First-principles data

1. Ca₂NiPt₃ [R3̄m, No. 166]: AM05 density of states within about 0.2 eV of the Fermi level 0.774 states/eV per atom
2. Ca₃GaO [Pm3̄m, No. 221]: HSE12s volume 22.0 Å³/atom
3. LaYCu₂S₄ [P3̄m1, No. 164], +1.5% biaxial strain in the (11-20) plane: DFT-r2SCAN volume 27.9 Å³/atom
4. Li₄Sr₃SnGeN₆ [Cm, No. 8]: MS0 volume 13.6 Å³/atom
5. SrHgSi [P6₃/mmc, No. 194]: DFT-PBEsol bulk modulus 52 GPa
6. Li₂SrO₂ [P3̄m1, No. 164]: DFT-PBEsol highest zone-centre vibration of the computed cell 574.2 cm⁻¹
7. Ta₂V₃C₂N₃ [P6̄m2, No. 187]: DFT-HSE06 density of states within about 0.2 eV of the Fermi level 0.371 states/eV per atom
8. Cs2Pb2I2Cl3Br [Amm2]: DFT-r2SCAN (remark: doubtful: the cell and its end members may not have kept one structure) energy of mixing from Cs2Pb2Cl5Br and Cs2Pb2I5Br in the Amm2 structure 6.345 meV/atom
9. α-vanadium(V) oxide [Pmmn, No. 59], -1.5% biaxial strain in the (100) plane: DFT-PBEsol static permittivity 18.7; vs experimental value: unstrained V2O5 (Pmmn): static permittivity = 14
10. 2H-chromium disulfide, +3.6% shear strain between [11-20] and [0001]: HSE06+D3 calculated band gap 1.29 eV
11. ScAl₃AsS₃ [Immm, No. 71]: DFT-PBEsol calculated band gap 0.00 eV
12. delafossite PtCoO₂: DFT-PBEsol lowest optical phonon at the zone centre (negative if imaginary) 161.8 cm⁻¹
13. LiCuGa₂Se₃S [P1, No. 1]: DFT-HSE06 volume 21.8 Å³/atom
14. Cd₂Mg₃ZnO₆ [P1, No. 1]: DFT-HSE06 volume 13.2 Å³/atom
15. LuMn₂Si₂ [I4/mmm, No. 139]: DFT-PBEsol (remark: without LO-TO splitting) top optical phonon 447 cm-1
16. MnFe2Ni3 [P4/mmm]: DFT-r2SCAN volume 11.8 Å³/atom
17. TaCoSi [F4̄3m, No. 216]: DFT-PBEsol volume 14.5 Å³/atom
18. molybdenum tetraboride [P6₃/mmc, No. 194]: DFT-HSE06 density of states within about 0.2 eV of the Fermi level 0.102 states/eV per atom
19. beryllium oxide [Pm3̄n, No. 223], at 5 GPa: DFT-r2SCAN volume 8.2 Å³/atom; vs experimental value: BeO (P63mc) at ambient pressure: volume = 6.90 Å³/atom (diffraction)
20. Cd₂Mg₂STe₃ [Pmm2, No. 25]: DFT-r2SCAN lowest optical phonon at the zone centre (negative if imaginary) 34.84 cm⁻¹, mean lattice thermal conductivity at 300 K 4.704 W/(m K), mean lattice thermal conductivity at 300 K with a single isotope of each element 4.806 W/(m K)
21. Sn2Ge3S2Se3 [R3m], -0.75% uniaxial strain along [0001]: DFT-r2SCAN mean transverse strain 0.185 %
22. 1T-HfS2 [P-3m1], +1% biaxial strain in the (0001) plane: r2SCAN+D3(BJ) volume 22.5 Å³/atom
23. AgAuSn [F4̄3m, No. 216]: DFT-PBEsol elastic Debye temperature 96.63 K
24. LiZnSn [F-43m]: DFT-PBEsol (remark: without LO-TO splitting) top optical phonon 409 cm-1